DFT results

DFT-r2SCAN run on AgPtW (P4/nmm, #129), -1.2% (001) biaxial strain finished: wavenumber of the lowest-lying optical phonon at the Brillouin zone centre (negative if imaginary) = 43.59 cm^-1
DFT (LDA) run on Ru (Fm-3m, #225) finished: V/N = 13.1 Å3/atom; vs measured: Ru (P63/mmc): volume 13.57 Å³/atom (diffraction)
DFT-HSE06 run on Al3N2Sb (P3m1, #156) (remark: without LO-TO splitting) finished: highest Γ-point phonon frequency = 758 cm^-1
rev-vdW-DF2 run on GeS2 (Pa-3, #205) finished: density of electronic states g(E) within roughly 0.4 eV on either side of the Fermi level = 0.475 states/eV per atom, E − E(I-42d) = 333.1 meV atom⁻¹
DFT-HSE06 run on AlPtPd2 (P4/mmm, #123) finished: V/N = 14.5 Å3/atom
DFT-r2SCAN run on Bi2AgCuO4 (C2/m, #12) finished: electron effective mass m* = 0.40 m_0
DFT-HSE06 run on Ga2CoSe4 (I-42m, #121), +1.5% (001) biaxial strain finished: a = 5.548 angstrom, unit-cell parameter c = 11.20 angstrom, volumetric mass density = 4.952 g/cm^3, mean nearest-neighbour (NN) spacing = 2.444 angstrom, minimum distance from Se to its nearest neighbors = 2.442 angstrom, maximum distance from Se to its first-shell neighbors = 2.451 angstrom
vdW-DF-C09 run on CrPbF6 (R-3, #148) finished: net magnetization = 0.25 Bohr magnetons per atom
PET-OMat-S (machine-learned potential) run on TlCdCl (P4/nmm, #129) finished: highest zone-center phonon frequency of the computed cell = 96.55 cm^-1
DFT-PBEsol run on Ba2AuAlO4 (P4/mmm) finished: Debye temperature from elastic wave velocities = 324.3 K
DFT-r2SCAN run on Al3PdFe2 (P-3m1, #164) finished: formation enthalpy = -0.38 eV/atom
DFT-PBEsol run on ordered Ba0.5Sr0.25Ca0.25 (P4mm, #99) finished: wavenumber of the lowest-lying optical phonon at the Brillouin zone centre (negative if imaginary) = 56.61 cm^-1